DFT results

According to PBE+D3(BJ), ReSSe (P-3m1, no. 164) has a V/N of 18 A^3/atom.

At the DFT-PBEsol level, ScInGa2O6 (R3) (R3 order with 100% unlike pairs) shows a V/N of 11 A^3/atom.

According to DFT-r2SCAN, CsLaBi2O7 (P4/mmm, no. 123) has a V/N of 18 A^3/atom.

When unstrained CdS (P63mc) is measured, the volume is 25.12 Å³/atom (diffraction). According to SevenNet-0 (machine-learned potential), wurtzite CdS (P6_3mc, no. 186) ((0001) in-plane biaxial strain of +0.8%) has a V/N of 26 A^3/atom.

At the MACE-MPA-0 (machine-learned potential) level, Pb3Cd2Se5 (C2/m, no. 12) ((001) in-plane biaxial strain of +1%) shows a V/N of 28 A^3/atom.

According to MACE-MPA-0 (machine-learned potential), TiAl3 (Pmm2, no. 25) has a V/N of 16 A^3/atom.

According to DFT-PBEsol, cubic double perovskite Cs2InBiBr6 has a V/N of 40 A^3/atom.

According to DFT-PBE, NbMoSi4 (Cmmm, no. 65) has a V/N of 14 A^3/atom.

According to DFT-PBEsol, TiCoCu2 (P4mm, no. 99) (6 GPa) has a V/N of 12 A^3/atom.

At the DFT-PBEsol level, Zn2Sc3AlO8 (R-3m) (+2% biaxial strain in the (0001) plane) shows a V/N of 12 A^3/atom.

In the lab, NaLuS2 (R-3m) shows a volume of 21.69 Å³/atom (300 K, diffraction). According to PBE+D3, NaLuS2 (R-3m) has a V/N of 21 A^3/atom.

At the SevenNet-0 (machine-learned potential) level, Ag6InSn (P4/mmm, no. 123) (ε_[001] = +1%, uniaxial) shows a V/N of 19 A^3/atom.

According to PBE+D3(BJ), VSnSe4 (P3m1, no. 156) ((0001) in-plane biaxial strain of -3%) has a V/N of 22 A^3/atom.

Experimentally, unstrained MgS (Fm-3m) has a volume of 17.61 Å³/atom (diffraction). According to PET-OMAD-S+D3(BJ) (machine-learned potential), MgS (P6_3mc, no. 186) ((0001) in-plane biaxial strain of -1.2%) has a V/N of 22 A^3/atom.

At the PBE+U level, Ag8MnO6 (R-3) shows a V/N of 14 A^3/atom.

At the SevenNet-l3i5+D3(BJ) (machine-learned potential) level, Sr2ZrTiO6 (Amm2) shows a V/N of 14 A^3/atom.

According to PET-OMAD-S (machine-learned potential), NbW3CN3 (Cm, no. 8) has a V/N of 12 A^3/atom.

At the DFT-PBEsol level, B27 TiSi (ε_[001] = +0.8%, uniaxial) shows a V/N of 15 A^3/atom.

At the PET-OMAD-S (machine-learned potential) level, ordered Ga0.5Sc0.5N (Cm, no. 8) shows a V/N of 12 A^3/atom.

As measured, C (Fd-3m) has a volume of 5.67 Å³/atom (303 K, diffraction). At the rVV10 level, C (R-3m, no. 166) (R-3m (form 2) before relaxation) shows a V/N of 9 A^3/atom.

According to DFT-PBEsol, ordered In0.75Ga0.25Sb (P3m1, no. 156) has a V/N of 33 A^3/atom.

At the MACE-MPA-0 (machine-learned potential) level, Cd2Zn4S3Te3 (Cm, no. 8) ((001) in-plane biaxial strain of +3%) shows a V/N of 27 A^3/atom.

At the PET-OMat-S (machine-learned potential) level, CoPt2Ni (P3m1, no. 156) ((0001) in-plane biaxial strain of -1.5%) shows a V/N of 13 A^3/atom.

At the SevenNet-0 (machine-learned potential) level, ordered Ge2.5Si0.5N4 (F-43m, no. 216) shows a V/N of 10 A^3/atom.

At the DFT-r2SCAN level, NiCd4 (I4/mmm, no. 139) shows a V/N of 22 A^3/atom.

Experimentally, unstrained TiAl2 (Cmmm) has a volume of 16.09 Å³/atom (diffraction). According to PET-OMat-S (machine-learned potential), TiAl2 (Cmmm, no. 65) ((001) in-plane biaxial strain of +1.5%) has a V/N of 16 A^3/atom.

According to EAM (force field), ordered Zr0.5Ti0.5 (Pm-3m, no. 221) has a V/N of 20 A^3/atom.

According to DFT-PBE, Ta9Co2S6 (P-62m, no. 189) ((0001) in-plane biaxial strain of +0.75%) has a V/N of 18 A^3/atom.

At the DFT-PBEsol level, TiV2NbO8 (Cmmm) (+1.2% biaxial strain in the (100) plane) shows a V/N of 11 A^3/atom.

According to PBE+D3(BJ), NbVSe4 (P-6m2, no. 187) has a V/N of 20 A^3/atom.

At the DFT-PBEsol level, ordered SnZr0.5Ti0.5O3 (P4mm, no. 99) shows a V/N of 13 A^3/atom.

In the lab, unstrained NbRu (P4/mmm) shows a volume of 15.88 Å³/atom (diffraction). According to DFT-PBEsol, NbRu (P4/mmm, no. 123) (ε_[110] = -2.4%, uniaxial) has a V/N of 15 A^3/atom.